Computed values

Calculations on Y<sub>2</sub>ZnAl (space group Amm2) with HSE12s yield a density of states within about 0.4 eV of the Fermi energy of 0.761 states/eV per atom.
Calculations on Cd<sub>3</sub>HgS<sub>4</sub> (space group Amm2) with WC yield a hole conductivity effective mass (directional harmonic mean) of 0.207 mₑ.
With r²SCAN, we obtain for BaGe<sub>2</sub> (barium digermanide) (space group Cmmm) a mean atomic volume of 29 Å³ per atom. Experiment gives BaGe2 (I41/amd) a volume of 27.93 Å³/atom (diffraction).
Calculations on a (110) slab of CdSn<sub>4</sub>Te<sub>5</sub> (space group I4) (20.9 Å film) with r²SCAN (remark: doubtful: the gap is so narrow that the bands may be crossed or inverted) yield a computed direct band gap of 0.547 eV.
Calculations on P<sub>Zn</sub> (site 1 of 2) in alpha-trizinc divanadate (1 in 6) with r²SCAN yield a net spin magnetization integrated over the cell of 3 μ_B.
With HSE, we obtain for a (010) slab of Y<sub>2</sub>Fe<sub>2</sub>CSn<sub>2</sub> (space group C2/m) (8.1 Å film) (remark: doubtful) a vacuum work function of 4.1 eV.
Calculations on a 2D slab of CoSI (space group C2/m) (1 layer) with HSE yield an E<sub>vac</sub> − E<sub>CBM</sub> of 4.1 eV.
With HISS, we obtain for Zr<sub>La</sub> in LaCo<sub>4</sub>Al (space group P-6m2) (1 in 6) a density of states within about 0.4 eV of the Fermi energy of 0.382 states/eV per atom, a spin polarization ratio near the Fermi energy of -2.67 %, a net spin magnetization integrated over the cell of 39.25 μ_B and a highest spin moment of any atom of 1.952 μ_B.
With r²SCAN, we obtain for a neutral Rh vacancy in Ca2Rh (space group I4/mcm) (24-atom cell) a density of states within about 0.4 eV of the Fermi energy of 0.549 states/eV per atom.
With MACE-MPA-0 (machine-learned potential), we obtain for a neutral H interstitial in MgZnO2 (space group Pmc21) (32-atom cell, from the pure elements) an E<sub>f</sub> of 1.0 eV.
Calculations on BaIrO3 (space group P63mc) with r2SCAN+D3(BJ) yield a density of states within about 0.2 eV of the Fermi energy of 0.473 states/eV per atom.
With HSE, we obtain for a (11-20) slab of Pb<sub>2</sub>SnSeTe<sub>2</sub> (space group P3m1) (4.4 Å film) a computed direct band gap of 1.831 eV.
Calculations on a (10-10) film of Hf3RhCo2Al3 (about 12 Å thick (on the ordered crystal's own axes)) with HISS yield a vacuum work function of 4.1 eV.
Calculations on BaIrNiAs<sub>2</sub> (space group I-4m2) with MACE-MPA-0 (machine-learned potential) yield a modulus of rigidity (Hill average) of 23.33 GPa, an aggregate Young's modulus Y (VRH) of 62.38 GPa, a single-crystal elastic constant C11 of 112.4 GPa, a single-crystal elastic constant C12 of 31.73 GPa, a single-crystal elastic constant C13 of 53.42 GPa and a single-crystal elastic constant C33 of 75.03 GPa.
With HSE, we obtain for neutral O<sub>i</sub> in Y<sub>2</sub>Zn<sub>5</sub>Si (space group P2<sub>1</sub>/m) (32-atom cell, from the pure elements) (remark: doubtful: it includes the strain energy of another functional's geometry) an E<sub>f</sub> of -3.2 eV.
With GGA-PBEsol, we obtain for a (001) slab of Ti<sub>8</sub>ZnSb<sub>2</sub> (space group C2/m) (12.7 Å film) a vacuum work function of 3.8 eV.
With TM, we obtain for a (010) slab of Pt<sub>2</sub>B (about 8 Å thick, with Au for the outermost Pt) a computed band-gap energy of 0.0 eV.
With MACE-MPA-0 (machine-learned potential), we obtain for Au substituting for Ge in β-Ge3N4 (space group P63/m) (1 in 18) a substitution energy E<sub>sub</sub> of 5.8 eV.
Calculations on PdCu2Sn4 (space group R-3m) with GGA-PBEsol yield a mean atomic volume of 20 Å³ per atom.
Calculations on S<sub>O</sub> in a sheet of Ge<sub>2</sub>O<sub>3</sub> (1 in 18) with r²SCAN yield a substitution energy E<sub>sub</sub> of 3.0 eV.
Calculations on the (110) surface of CrIrAl2 (space group Fm-3m) (8.5 Å film) with LDA yield a density of states within about 0.2 eV of the Fermi energy of 0.445 states/eV per atom, a spin polarization ratio near the Fermi energy of 10.65 % and a highest spin moment of any atom of 3.105 μ_B.
With HISS, we obtain for Cu<sub>2</sub>HgGeS<sub>3</sub>Se (space group Cm) a computed band-gap energy of 1.5 eV.
Calculations on Sb substituting for Cu in CuBS2 (space group I-42d) (1 in 8) with r²SCAN yield an a-axis lattice constant of 5.116 angstrom, a lattice parameter c of 8.980 angstrom and a volume change per atom of 4.409 %.
With SG4, we obtain for Pb substituting for Ga in Mg2GaSbN4 (space group Pmn21) (1 in 4) a substitution energy E<sub>sub</sub> of 3.4 eV.
With PET-OMAD-S (machine-learned potential), we obtain for InGa<sub>2</sub>Al<sub>2</sub>BAs<sub>6</sub> (space group Cm) an E<sub>form</sub> of -0.2 eV per atom.
Calculations on Ni substituting for Ga in wolframite-type GaTaO4 (space group P2/c) (12.5% Ni) with HSE (remark: doubtful: the cell isn't fully relaxed) yield a computed width of the largest electronic gap close to E<sub>F</sub> of 1.667 eV, a computed energy gap between occupied and unoccupied states of 1.667 eV, a net spin magnetization integrated over the cell of 1 μ_B and a highest spin moment of any atom of 0.931 μ_B. In experiments on undoped GaTaO4 (P2/c), the band gap is 4.61 eV (powder, diffuse reflectance).
Calculations on AuAlS<sub>2</sub> (space group P4<sub>2</sub>/m) with MACE-MPA-0 (machine-learned potential) yield an E<sub>form</sub> of -0.7 eV per atom.
Calculations on neutral V<sub>P</sub> in BaPdP (space group P-6m2) (24-atom cell, from the pure elements) with MACE-MPA-0 (machine-learned potential) yield an E<sub>f</sub> of 1.9 eV.
With r²SCAN, we obtain for Pt<sub>Ti</sub> in Cs<sub>2</sub>TlTiCl<sub>6</sub> (space group Fm-3m) (1 in 4) (remark: doubtful: the cell's symmetry or starting geometry may have kept it from a lower structure) an avg. dopant–NN distance (6 neighbors) of 2.439 angstrom.
Calculations on Ti4NiAgAl6 (space group Imm2) with GGA-PBEsol yield a density of states within about 0.4 eV of the Fermi energy of 0.690 states/eV per atom.
With PET-MAD-S 1.6 (machine-learned potential), we obtain for neutral V<sub>Nb</sub> (site 5 of 5) in HfNb<sub>11</sub> (space group C2/m) (36-atom cell, Nb-rich) an E<sub>f</sub> of 2.6 eV.
Calculations on LaScRhSi2 (space group I-4m2) with HSE yield a computed band-gap energy of 0.0 eV.